Calculated properties

| formula | symmetry | case | theory | remark | result | measured |
|---|---|---|---|---|---|---|
| Tb3Sb2Te | C2/c | - | r²SCAN+rVV10 | 4f moments left out | magnetization M 0.00 Bohr magnetons per atom | - |
| monoclinic CsBeSbSe₃ | P2₁/c | wavelength: 940, thickness: 600, diameter: 5, bias: 1.2, gap: HSE06, bands: hse06 | AMSET (on HSE06's bands) | - | μ_n (photodiode) 8.0 cm2/V·s; μ_p in the photodiode 0.8 cm2/V·s | - |
| stannite CuZn₂GaS₄ | - | - | r2SCAN | - | shear modulus μ 37 GPa; E-modulus 97 GPa | - |
| orthorhombic ZnAl₂GeN₄ | Pmn2₁ | - | HSE06 | - | computed minimum direct energy gap 4.42 eV | - |
| orthorhombic Ba₂SiO₄ | Pnma | - | r2SCAN | without LO-TO splitting | maximum zone-center phonon frequency (no LO-TO splitting) 933 cm^-1 | highest zone-centre phonon = 910 cm⁻¹ (powder, Raman) |
| orthorhombic Y₂Rh₃Sn₅ | Cmc2₁ | - | PBEsol | - | phonon-limited electrical resistivity at room temperature in the lowest-resistivity direction 18.91 μΩ cm; electrical resistivity anisotropy ratio (max/min) 9.26; ρ_ph(77 K) from Ziman's resistivity formula 7.89 μΩ cm; temperature coefficient of resistivity (TCR) due to electron-phonon scattering at room temperature 0.350 % per K; electron mean free time in the Drude model at room temperature 12.0 fs; unscreened plasma energy ħω_p calculated with the PBEsol functional 3.12 eV | - |
| rhombohedral HfTaC₂ | R3̄m | - | r²SCAN+rVV10 | - | a-axis plasma frequency 6.32 eV; plasma frequency ω_p along b 6.32 eV; ħω_p,c 6.69 eV; maximum directional plasma frequency ω_p,max 6.69 eV | - |
| tetragonal Cs₃MnH₅ | I4/mcm | - | r2SCAN | - | magnetization M 0.00 Bohr magnetons per atom | - |
| orthorhombic Y₅Si₂Sb₂ | Cmce | - | G0W0 from r²SCAN | - | G0W0 electron lifetime at 2 eV 4.3 fs; G0W0 electron inelastic mean free path at 2 eV 1.3 nm; G0W0 electron inelastic mean free path at 5 eV 0.3 nm; quasihole lifetime at 2 eV from one-shot GW 7.2 fs; inelastic scattering length of holes at 2 eV in the G0W0 approximation 1.1 nm | - |
| orthorhombic NaCl·H₂O | Pmma | - | rev-vdW-DF2 | - | magnetization M 0.00 Bohr magnetons per atom | - |
| trigonal Ca₅Ta₄O₁₅ | P3̄c1 | - | r²SCANh | - | high-frequency dielectric constant 4.06; lowest optical phonon frequency ω_opt(Γ) -119 cm^-1; max. Gamma-point phonon frequency (incl. LO/TO splitting) 945 cm^-1 | - |
| monoclinic CrCo₃As₄(101̄) | Pm | - | r2SCAN | - | γ_surf 1.11 J/m² | - |
| monoclinic Sr₅Si₂N₆ | C2/c | - | r²SCAN, from the elastic constants | - | polycrystalline longitudinal sound velocity 5.71 km/s; v_t (polycrystal) 3.06 km/s; elastic Debye temperature 394 K | - |
| tetragonal MgBeSi₂P₄ | I4̄ | - | AMSET without the carriers' screening of phonons (r²SCAN's bands fitted to HSE06's, with spin-orbit coupling) | - | fraction of hole scattering due to polar phonons in the pure crystal at 900 K 81 %; AMSET peak σS² along the most favorable axis divided by σS² along the least favorable axis at equal p-type doping and 900 K 1.1; peak thermoelectric power factor (PF) for holes along the most favorable axis calculated with AMSET at 900 K 44.3 μW/(cm K²); σ (p = 10¹⁹ cm⁻³, 900 K, AMSET) 23 S/cm; μ_p from AMSET at 900 K and 10¹⁹ holes/cm³ 14 cm2/V·s | - |
| cubic ScTe | Fm3̄m | - | r²SCAN+rVV10 | - | average volume per atom 25.1 Å^3/atom | ScTe (P63/mmc): volume = 24.71 Å³/atom (293 K, diffraction) |
| PbSb2O6 | P-31m | - | DD-r²SCANH with spin-orbit coupling | - | bandgap difference (lowest direct − fundamental, DD-r2SCANH) 0.40 eV | - |
| tetragonal Cr₈Re | I4/mmm | - | r2SCAN | - | E_p,mid/E_p,max of the three principal plasma energies 0.42; solar absorptance of a flat surface 46 %; T_vis (daylight, 10 nm thick film) 11 %; plasmonic FOM (−Re ε/Im ε) at 250 nm 0.90; reflectivity R(λ = 250 nm) 69 %; 250 nm reflectivity contrast between light polarizations 0 points | - |
| orthorhombic MnVO₄ | Cmcm | - | r2SCAN | - | maximum local moment m_max 3.25 μB; net magnetization 0.00 T; energy advantage of parallel spin alignment over the best alternative arrangement -65 meV per magnetic atom | - |
| monoclinic In₂Sn₃S₇(102) | P2₁/m | - | r²SCAN+rVV10 | - | γ_surf 0.36 J/m² | - |
| orthorhombic ordered Sr₀.₇₅Ca₀.₂₅O | Cmmm | carriers: electrons | full matrix elements in PBEsol, on HSE06's bands | - | electron mobility μ_e (full matrix elements) 46 cm2/V·s | - |
| orthorhombic Hg₂CdTe₃ | Imm2 | - | HSE06+D3 | - | average volume per atom 33.5 Å^3/atom | - |
| alpha-Fe₆Ga₅(100) | - | - | r2SCAN | - | γ_surf 1.71 J/m² | - |
| MgCdSe2 | P-4m2 | - | r²SCAN+rVV10 | - | computed minimum direct energy gap 2.04 eV | - |
| tetragonal SrCu₂Sb₂(100) | P4/nmm | - | r²SCAN+rVV10 | - | work function Φ 4.13 eV | - |